Computed values

WC run on Ag2InGaTe4 in I-4 finished: atomic volume = 32.1 Å^3/atom
DFT-r2SCAN run on CuAu-ordered InGaSb2 finished: atomic volume = 32.0 Å^3/atom
DFT-PBE run on rock-salt PbSe in Fm-3m finished: atomic volume = 30.3 Å^3/atom [lab value: volume = 28.45 Å³/atom (120 K, diffraction)]
DFT-PBE run on Al8SbAs5Bi2 in I-42m, tetragonal finished: atomic volume = 26.5 Å^3/atom
r2SCAN+D4 run on CdSe in P4/nmm, tetragonal finished: atomic volume = 25.1 Å^3/atom [lab value: CdSe (P63mc): volume = 28.05 Å³/atom (diffraction)]
SevenNet-0+D3(BJ) (machine-learned potential) run on Sn3SiO8 in P2, monoclinic finished: atomic volume = 11.0 Å^3/atom
PET-OMat-S (machine-learned potential) run on TiIrSi2 in Pmn21 finished: atomic volume = 14.2 Å^3/atom
PET-OMat-S (machine-learned potential) run on hexagonal LaCl3 in P6_3/m, hexagonal finished: atomic volume = 27.3 Å^3/atom
DFT-PBE run on γ-MoC finished: atomic volume = 10.4 Å^3/atom
DFT-PBEsol run on In5P4Sb in R3m, rhombohedral finished: atomic volume = 27.1 Å^3/atom
EAM (force field) run on CoAgCu3 in Imm2, orthorhombic (remark: doubtful: it relaxed to a cell whose proportions differ from the given one's by over 8%) finished: atomic volume = 13.1 Å^3/atom
PET-OMat-S (machine-learned potential) run on AuCuSn2 in Imm2, orthorhombic finished: atomic volume = 21.7 Å^3/atom
DFT-PBE run on Li4MnFe3As4O16 in Pm, monoclinic (remark: not the ground state) finished: atomic volume = 11.6 Å^3/atom
DFT-PBE run on SrHCl in P4/nmm, tetragonal finished: atomic volume = 20.0 Å^3/atom [lab value: volume = 19.55 Å³/atom (diffraction)]
MACE-MPA-0+D3(BJ) (machine-learned potential) run on Mg2Si in Fm-3m finished: atomic volume = 20.3 Å^3/atom [lab value: volume = 21.34 Å³/atom (diffraction)]
r2SCAN+rVV10 run on SnGeF4 in P2_1, monoclinic finished: atomic volume = 16.1 Å^3/atom